Computed values

1. FeLi4Ni3O8 in R-3m, No. 166: PBE+U a-axis length 5.835 Å, c-axis length 14.47 Å
2. MoN2Nb in P63/mmc, No. 194, +1.5% biaxial strain in the (0001) plane: DFT (PBE) a-axis length 2.932 Å, c-axis length 11.49 Å, ρ_calc 8.419 g/cm³, mean nearest-neighbor separation 2.194 Å, smallest first-neighbour distance of nitrogen 2.167 Å, longest N–neighbour distance in the first coordination sphere 2.275 Å
3. Fe4GeNb9 in I4/mcm, No. 140: DFT (PBE) a-axis length 13.29 Å, c-axis length 5.073 Å
4. C5Ge2Sn5 in P3m1, No. 156, at 1 GPa: DFT (r2SCAN) a-axis length 3.248 Å, c-axis length 23.03 Å, ρ_calc 6.307 g/cm³, mean nearest-neighbor separation 2.097 Å, average first-shell bond length around the Sn site 2.213 Å
5. HfS6Sn2 in C2/m, No. 12, at 4.5 GPa: PBE+D3(BJ) a-axis length 12.46 Å, cell parameter along the b axis 3.583 Å, c-axis length 8.346 Å, ρ_calc 5.535 g/cm³, mean nearest-neighbor separation 2.534 Å, smallest first-neighbour distance of sulfur 2.519 Å
6. KAlRu2O6 in Imm2, -0.5% biaxial strain in the (001) plane: DFT (r2SCAN) a-axis length 5.772 Å, cell parameter along the b axis 7.171 Å, c-axis length 5.188 Å, ρ_calc 5.633 g/cm³, mean nearest-neighbor separation 1.911 Å, smallest first-neighbour distance of potassium 2.297 Å
7. KZnSb in P63mc: DFT (PBEsol) a-axis length 4.513 Å, c-axis length 11.70 Å, ρ_calc 3.640 g/cm³, mean nearest-neighbor separation 2.889 Å
8. C7NbTa6 in Immm, No. 71, +0.5% biaxial strain in the (001) plane: DFT (r2SCAN) a-axis length 3.170 Å, cell parameter along the b axis 4.492 Å, c-axis length 22.04 Å, ρ_calc 13.37 g/cm³, mean nearest-neighbor separation 2.229 Å, smallest first-neighbour distance of carbon 2.220 Å
9. BaGdSi4 in Immm, +2% biaxial strain in the (010) plane: DFT (PBEsol) a-axis length 3.988 Å, cell parameter along the b axis 7.287 Å, c-axis length 9.194 Å, ρ_calc 5.058 g/cm³, mean nearest-neighbor separation 2.648 Å, smallest first-neighbour distance of gadolinium 3.155 Å
10. KLaO6Sn2 in P4/mmm, No. 123, +1% biaxial strain in the (001) plane: DFT (PBE) a-axis length 4.139 Å, c-axis length 8.218 Å, ρ_calc 6.033 g/cm³, mean nearest-neighbor separation 2.219 Å, smallest first-neighbour distance of tin 2.030 Å, longest Sn–neighbour distance in the first coordination sphere 2.092 Å
11. NbS8TaW2 in P1, No. 1, -1% biaxial strain in the (100) plane: r2SCAN+D3(BJ) a-axis length 3.218 Å, cell parameter along the b axis 5.589 Å, c-axis length 12.65 Å, ρ_calc 6.770 g/cm³, mean nearest-neighbor separation 2.411 Å, smallest first-neighbour distance of tantalum 2.432 Å
12. C5Hf2Si3 in P3m1, No. 156, +2% biaxial strain in the (11-20) plane: DFT (PBEsol) a-axis length 3.297 Å, c-axis length 13.80 Å, ρ_calc 6.508 g/cm³, mean nearest-neighbor separation 1.973 Å, smallest first-neighbour distance of silicon 1.879 Å, longest Si–neighbour distance in the first coordination sphere 2.009 Å
13. AgGdPt2Zn2 in Imm2, No. 44, -2.4% biaxial strain in the (001) plane: DFT (PBE) a-axis length 5.135 Å, cell parameter along the b axis 5.432 Å, c-axis length 7.404 Å, ρ_calc 12.64 g/cm³, mean nearest-neighbor separation 2.717 Å, smallest first-neighbour distance of zinc 2.548 Å
14. TaTi3Si4 in Pmmm, +0.8% biaxial strain in the (001) plane: DFT (r2SCAN) a-axis length 3.606 Å, cell parameter along the b axis 4.433 Å, c-axis length 7.479 Å, ρ_calc 6.069 g/cm³, mean nearest-neighbor separation 2.592 Å, smallest first-neighbour distance of titanium 2.576 Å
15. Ag2Gd2Ge3 in P21/m, No. 11: PBE+U a-axis length 4.391 Å, cell parameter along the b axis 7.174 Å, c-axis length 9.640 Å, β (conventional cell) 103.1 deg
16. CoGd3Ge2 in Pnma, No. 62: PBE+U a-axis length 11.70 Å, cell parameter along the b axis 4.171 Å, c-axis length 11.42 Å [expt.: a = 11.585, b = 4.191, c = 11.209 Å (polycrystal, powder X-ray diffraction, on the paper's own axes)]
17. rock-salt lithium bromide, at 15 GPa: DFT (PBEsol) a-axis length 4.929 Å, ρ_calc 4.818 g/cm³, mean nearest-neighbor separation 2.464 Å, smallest first-neighbour distance of lithium 2.464 Å, longest Li–neighbour distance in the first coordination sphere 2.464 Å, dilatation ΔV/V -24.38 % [expt.: LiBr (Fm-3m) at ambient pressure: density = 3.47 g/cm³ (single crystal, 298 K); LiBr (NaCl structure, Fm-3m) at ambient pressure: a = 5.49 Å (x-ray diffraction)]
18. nickel(II) tungstate in P2/c, No. 13, spins alternating (001) planes: DFT (r2SCAN) a-axis length 4.586 Å, cell parameter along the b axis 5.662 Å, c-axis length 4.918 Å, ρ_calc 7.971 g/cm³, mean nearest-neighbor separation 1.883 Å [expt.: NiWO4 (monoclinic wolframite, P2/c): a = 4.599, c = 4.907 Å (diffraction, on the paper's own axes)]
19. NbTi3Si4 in Pmmm: DFT (PBEsol) a-axis length 3.552 Å, cell parameter along the b axis 4.303 Å, c-axis length 7.579 Å, ρ_calc 5.002 g/cm³, mean nearest-neighbor separation 2.588 Å
20. CoNi4Si10 in I4/m, No. 87, +1% biaxial strain in the (001) plane: DFT (r2SCAN) a-axis length 8.538 Å, c-axis length 5.297 Å, ρ_calc 4.942 g/cm³, mean nearest-neighbor separation 2.312 Å, smallest first-neighbour distance of cobalt 2.310 Å, longest Co–neighbour distance in the first coordination sphere 2.310 Å
21. CrF5Ga in Immm, No. 71: DFT (PBEsol) (remark: doubtful) a-axis length 3.788 Å, mean nearest-neighbor separation 1.914 Å
22. VAsBr, sheet: DFT (PBE) a-axis length 3.499 Å, mean nearest-neighbor separation 2.521 Å, out-of-plane distance between the outermost atoms 3.122 Å
23. AlCGaO in P3m1, No. 156, +3.6% uniaxial strain along [0001]: DFT (PBEsol) a-axis length 3.258 Å, c-axis length 5.206 Å, ρ_calc 4.327 g/cm³, mean nearest-neighbor separation 1.937 Å, smallest first-neighbour distance of carbon 1.922 Å, longest C–neighbour distance in the first coordination sphere 1.944 Å
24. Lu2NbO8Ta in Immm, No. 71: DFT (r2SCAN) a-axis length 6.403 Å, cell parameter along the b axis 6.851 Å, c-axis length 7.032 Å, ρ_calc 8.095 g/cm³, mean nearest-neighbor separation 2.014 Å, smallest first-neighbour distance of tantalum 1.951 Å
25. Co3Cu2Ni3 in Pmm2, No. 25: DFT (PBEsol) a-axis length 2.437 Å, cell parameter along the b axis 4.886 Å, c-axis length 7.135 Å, ρ_calc 9.381 g/cm³, mean nearest-neighbor separation 2.435 Å, smallest first-neighbour distance of copper 2.437 Å
26. As6GaIn5 in Pm, No. 6, -1.5% biaxial strain in the (010) plane: DFT (PBE) a-axis length 7.374 Å, cell parameter along the b axis 4.366 Å, c-axis length 10.43 Å, ρ_calc 5.409 g/cm³, mean nearest-neighbor separation 2.596 Å, smallest first-neighbour distance of gallium 2.489 Å
27. Co3Cu4 in R-3m, No. 166: DFT (PBEsol) a-axis length 2.467 Å, c-axis length 43.53 Å, ρ_calc 9.355 g/cm³, mean nearest-neighbor separation 2.467 Å, smallest first-neighbour distance of cobalt 2.467 Å, longest Co–neighbour distance in the first coordination sphere 2.513 Å
28. BiClEuO2 in Cmcm, No. 63: PBE+U a-axis length 5.780 Å, cell parameter along the b axis 12.66 Å, c-axis length 5.665 Å
29. rhombohedral BFO, +3.6% biaxial strain in the (0001) plane: DFT (PBEsol) a-axis length 5.743 Å, c-axis length 13.29 Å, ρ_calc 8.206 g/cm³, mean nearest-neighbor separation 2.031 Å, smallest first-neighbour distance of iron 1.963 Å, longest Fe–neighbour distance in the first coordination sphere 2.158 Å [expt.: unstrained BiFeO3 (rhombohedral R3c): density = 8.33 g/cm³ (powder, X-ray density, XRD Rietveld); unstrained BiFeO3 (trigonal, R3c): a = 5.588, c = 13.867 Å]
30. BiFe2O6Ti in R3, No. 146: DFT (PBEsol) a-axis length 5.280 Å, c-axis length 14.08 Å, ρ_calc 6.807 g/cm³, mean nearest-neighbor separation 1.991 Å
31. Nb4AsP3 in C2, +0.8% biaxial strain in the (001) plane: DFT (r2SCAN) a-axis length 4.801 Å, cell parameter along the b axis 11.61 Å, c-axis length 4.747 Å, ρ_calc 6.772 g/cm³, mean nearest-neighbor separation 2.549 Å, smallest first-neighbour distance of niobium 2.539 Å
32. BPd5 in I4/mmm, No. 139, +2.4% uniaxial strain along [110]: DFT (PBE) a-axis length 3.156 Å, c-axis length 17.37 Å, ρ_calc 10.42 g/cm³, mean nearest-neighbor separation 2.254 Å, smallest first-neighbour distance of boron 1.965 Å, longest B–neighbour distance in the first coordination sphere 2.254 Å